Simulation summary

1. Ge5Si9 [Cm, #8]: HSE06@PBE calculated band gap E_g 1.08 eV
2. Heusler SnCoCu2: optB86b-vdW (remark: doubtful: it includes the strain energy of another functional's geometry) formation enthalpy 0.18 eV per atom
3. AlBNAs [P-6m2, #187], at a pressure of 0.5 GPa: HSEsol calculated min. direct gap 0.305 eV
4. ordered SnS0.5Se0.5, sheet: LAK ionization potential 4.25 eV
5. SnCdSSe [R3m]: LDA softest optical mode frequency at q = 0 (negative if unstable) 72.31 cm-1
6. SnSi11 [P3m1, #156], at the lattice parameters of GeSi11: PBEsol (remark: doubtful) DOS within ~0.4 eV of E_F 0.081 states/eV per atom
7. TaNb2N3 [P-6m2], +3% biaxial strain in the (0001) plane: r²SCAN DOS within ~0.2 eV of E_F 0.077 states/eV per atom, strain-induced change in total energy 44.78 meV per atom, average in-plane stress (tensile positive) 21.01 GPa
8. CdLi3 [Fm-3m, #225], at the lattice parameters of Li3Au: PBE+D4 compression modulus 45 GPa
9. Pt2Si [P63/mmc, #194]: WC DOS within ~0.2 eV of E_F 0.408 states/eV per atom
10. ordered Zr0.5Ti0.5S2 [P-3m1, #164], under biaxial strain of +2.4% in the (0001) plane: MACE-MPA-0+D3(BJ) (machine-learned potential) strain-induced change in total energy 11.85 meV per atom, average in-plane stress (tensile positive) 3.676 GPa
11. tetragonal scheelite NaO4I, under biaxial strain of +1.5% in the (001) plane: PET-OMAD-S+D3(BJ) (machine-learned potential) volume 14.0 Å³ per atom; vs measured: unstrained NaO4I (I41/a): volume = 14.18 Å³/atom (diffraction)
12. ThCr2Si2-type Co2SrP2: PBEsol magnetization M 0.16 μB per atom
13. Bi5SbTe9, sheet, both in-plane lattice constants changed by -0.5%: r2SCAN+rVV10 electron affinity (EA) 4.20 eV
14. ZrSiO4 [F-43m]: MACE-MPA-0 (machine-learned potential) shear modulus (VRH average) 15.52 GPa, VRH-averaged elastic modulus E 44.27 GPa; vs measured: ZrSiO4 (zircon, I41/amd): shear modulus = 108.92 GPa (single crystal, 298 K, Hill average from single-crystal elastic constants, ultrasonic pulse), Young's modulus = 206 GPa
15. AlAgS2 [Pm, #6]: PET-MAD-S 1.6 (machine-learned potential) volume 19.6 Å³ per atom; vs measured: AlAgS2 (P3m1): volume = 18.14 Å³/atom (diffraction)
16. Ga2In3Sb4As [R3m, #160]: MACE-MPA-0 (machine-learned potential) shear modulus (VRH average) 19.87 GPa, VRH-averaged elastic modulus E 51.79 GPa, elastic constant C11 76.28 GPa, elastic constant C12 30.40 GPa, elastic constant C13 24.72 GPa, elastic constant C33 83.19 GPa